Task: estimate the HSE06+D3(BJ) result for a 2D sheet of Nb2Mo3S7Se3 (space group Cm, monoclinic) (1 layer thick) (remark: doubtful: it includes the strain energy of another functional's geometry).
Answer: enthalpy of formation -0.90 eV/atom

Task: estimate the DFT (LDA) result for HfTa3V8 (space group P3m1, trigonal) (remark: doubtful: it includes the strain energy of another functional's geometry).
Answer: enthalpy of formation -0.06 eV/atom

Q: What does DFT-HSE06 give for ordered Ta0.125Nb0.875N (space group P-6m2, hexagonal)?
A: The enthalpy of formation is -1.26 eV/atom.

Q: What does DFT-HSE06 give for Ti2WGe2 (space group P4/mbm, tetragonal) (remark: doubtful: it includes the strain energy of another functional's geometry)?
A: The enthalpy of formation is -0.54 eV/atom.

Q: What does DFT (LDA) give for Sr2SO5 (space group C2, monoclinic) (remark: doubtful: it includes the strain energy of another functional's geometry)?
A: The enthalpy of formation is -1.94 eV/atom.

Task: estimate the DFT (LDA) result for Al5PAsSb3 (space group R3m, rhombohedral) (remark: doubtful: it includes the strain energy of another functional's geometry).
Answer: enthalpy of formation -0.26 eV/atom

Task: estimate the r2SCAN+SOC result for Zr3MoC2N2 (space group Cm, monoclinic) (remark: doubtful: it includes the strain energy of another functional's geometry).
Answer: enthalpy of formation -1.20 eV/atom

Q: What does DFT-r2SCAN give for BaPdCl4 (space group Pbcn)?
A: The enthalpy of formation is -1.80 eV/atom.

Task: estimate the PET-OMat-S (machine-learned potential) result for Cr8BC3 (space group C2, monoclinic).
Answer: enthalpy of formation -0.10 eV/atom

Q: What does PET-OMat-S (machine-learned potential) give for V2MoFe (space group Fm-3m, cubic)?
A: The enthalpy of formation is -0.12 eV/atom.

Q: What does MACE-MPA-0 (machine-learned potential) give for YLu3Ni16Cd4 (space group P-43m)?
A: The enthalpy of formation is -0.37 eV/atom.

Q: What does DFT-r2SCAN give for PtCu5 (space group P2/m, monoclinic)?
A: The enthalpy of formation is -0.08 eV/atom.

Q: What does DFT-HSE06 give for CaMgO4 (space group P21/c, monoclinic)?
A: The enthalpy of formation is -1.86 eV/atom.

Task: estimate the DFT-HSE06 result for Pd13Te3 (space group Fd-3m, cubic).
Answer: enthalpy of formation -0.41 eV/atom

Task: estimate the PET-OMat-S (machine-learned potential) result for Fe2CoNi2 (space group R-3m, rhombohedral).
Answer: enthalpy of formation 0.01 eV/atom

Task: estimate the MACE-MPA-0 (machine-learned potential) result for TlAsP2Se6 (space group P21).
Answer: enthalpy of formation -0.18 eV/atom

Q: What does DFT-PBEsol give for ZnV2O6 (space group Amm2, orthorhombic)?
A: The enthalpy of formation is -2.11 eV/atom.

Q: What does DFT-PBEsol give for CoPt4 (space group I4/m)?
A: The enthalpy of formation is -0.03 eV/atom.

Q: What does rVV10 give for SbP5 (space group P21/m) (remark: doubtful: it includes the strain energy of another functional's geometry)?
A: The enthalpy of formation is 0.08 eV/atom.

Q: What does DFT-HSE06 give for vacancy-ordered double perovskite Rb2SnCl6?
A: The enthalpy of formation is -1.58 eV/atom.
Measurements on it find a formation enthalpy of -1529 kJ/mol (powder, 298 K, solution calorimetry).

Q: What does PET-OMat-S (machine-learned potential) give for Ag6Cu (space group Immm, orthorhombic)?
A: The enthalpy of formation is 0.04 eV/atom.

Task: estimate the PET-OMAD-S (machine-learned potential) result for BaScAu (space group P4/nmm, tetragonal).
Answer: enthalpy of formation -0.51 eV/atom

Q: What does N12 give for LaPd8In2 (space group P-1) (remark: doubtful: it includes the strain energy of another functional's geometry)?
A: The enthalpy of formation is -0.56 eV/atom.

Task: estimate the SevenNet-0 (machine-learned potential) result for Re3Ru (space group Imm2, orthorhombic).
Answer: enthalpy of formation -0.07 eV/atom

Q: What does DFT-HSE06 give for PbGeGa2F10 (space group C2, monoclinic) (remark: doubtful: it includes the strain energy of another functional's geometry)?
A: The enthalpy of formation is -2.53 eV/atom.

Q: What does rMS-RPBEl give for MgPdGa (space group I4mm, tetragonal) (remark: doubtful: it includes the strain energy of another functional's geometry)?
A: The enthalpy of formation is -0.60 eV/atom.

Q: What does MACE-MPA-0 (machine-learned potential) give for BaSi4O9 (space group P-6c2, hexagonal)?
A: The enthalpy of formation is -3.01 eV/atom.

Q: What does MACE-MPA-0 (machine-learned potential) give for Co2Pd2Ni5 (space group C2/m, monoclinic)?
A: The enthalpy of formation is 0.03 eV/atom.

Q: What does DFT-r2SCAN give for Ra2AuO3 (space group Immm, orthorhombic)?
A: The enthalpy of formation is -1.90 eV/atom.

Task: estimate the PET-OMat-S (machine-learned potential) result for Ta3V2Ni (space group Cmmm, orthorhombic).
Answer: enthalpy of formation -0.05 eV/atom

Q: What does PET-OMAD-S (machine-learned potential) give for InAlTe3 (space group P21/c, monoclinic)?
A: The enthalpy of formation is -0.30 eV/atom.

Q: What does GAM give for Cu2Al2Se3Te (space group C2, monoclinic) (remark: doubtful: it includes the strain energy of another functional's geometry)?
A: The enthalpy of formation is -0.14 eV/atom.